DFT results

TiZn3 [No. 194]
functional: r2SCAN meta-GGA
average volume per atom: 14 Å^3/atom
measured: TiZn3 (Pm-3m): volume 15.20 Å³/atom (diffraction)